When hexagonal Zr2Hf (P-6m2) is calculated with MACE-MPA-0 (machine-learned potential), the formation energy is 0.05 eV/atom.
When tetragonal ScAgGeS4 (I-4) is calculated with LDA (remark: doubtful: it relaxed to a cell whose proportions differ from the given one's by over 8%), the formation energy is -0.87 eV/atom.
We ran PBEsol on monoclinic CaOF (C2/m) and found that its formation energy is -3.03 eV/atom.
When hexagonal TlLaO3 (P63/mmc) is calculated with SevenNet-0 (machine-learned potential), the formation energy is -2.14 eV/atom.
We ran vdW-DF-cx on orthorhombic Al2CuZnAg4 (Cmmm) (remark: doubtful: it includes the strain energy of another functional's geometry) and found that its formation energy is -0.09 eV/atom.
In experiments on Co2GaV (Fm-3m), the formation enthalpy is -113.6 kJ/mol (powder, 298 K, high-temperature direct synthesis calorimetry). When tetragonal Co2GaV (P4/mmm) is calculated with HSE06, the formation energy is -0.24 eV/atom.
When orthorhombic Sn3CdO4 (Amm2) is calculated with LDA (remark: doubtful: it includes the strain energy of another functional's geometry), the formation energy is -1.42 eV/atom.
When VAsP (C2/m) is calculated with PET-OMAD-S (machine-learned potential), the formation energy is -0.56 eV/atom.
When tetragonal AgCuBeGeTe4 (I-4) is calculated with r2SCAN+SOC, the formation energy is -0.15 eV/atom.
We ran OFR2 on orthorhombic Cu2W2NbTa3 (Pmm2) (remark: doubtful: it includes the strain energy of another functional's geometry) and found that its formation energy is 0.04 eV/atom.
When cubic Ag3NaSiSe4 (P-43m) is calculated with SCAN, the formation energy is -0.30 eV/atom.
When tetragonal TiGeO4 (I-4m2) is calculated with RPA@r2SCAN, the formation energy is -2.46 eV/atom.
We ran PET-OMat-S (machine-learned potential) on orthorhombic HfTi2C3 (Immm) and found that its formation energy is -0.87 eV/atom.
We ran rev-vdW-DF2 on rhombohedral GaSi2Ge (R3m) and found that its formation energy is 0.33 eV/atom.
When trigonal CdMg3O4 (P3m1) is calculated with PBEsol, the formation energy is -2.21 eV/atom.
When trigonal Nb4Ta2C3 (P-3m1) is calculated with BLYP (remark: doubtful: it includes the strain energy of another functional's geometry), the formation energy is -0.56 eV/atom.
When hexagonal HfGe (P63/mmc) is calculated with LDA, the formation energy is -0.68 eV/atom.
When SnZrICl5 (P1) is calculated with HSE06, the formation energy is -1.49 eV/atom.
When trigonal MoHfSe3Te (P3m1) is calculated with TM (remark: doubtful: it includes the strain energy of another functional's geometry), the formation energy is -0.84 eV/atom.
We ran optB88-vdW on tetragonal SnCd2GeP4 (I-4) (remark: doubtful: it includes the strain energy of another functional's geometry) and found that its formation energy is -0.07 eV/atom.
When rhombohedral FeMn3Hf2 (R-3m) is calculated with OFR2 (remark: doubtful: it includes the strain energy of another functional's geometry), the formation energy is -0.28 eV/atom.
When tetragonal BiSbO4 (I41/a) is calculated with PBEsol, the formation energy is -1.33 eV/atom.
We ran r2SCAN on Ti3MoRu2 (Cmmm) and found that its formation energy is -0.58 eV/atom.
We ran PBEsol on rhombohedral BeMg3Se2Te2 (R3m) and found that its formation energy is -0.86 eV/atom.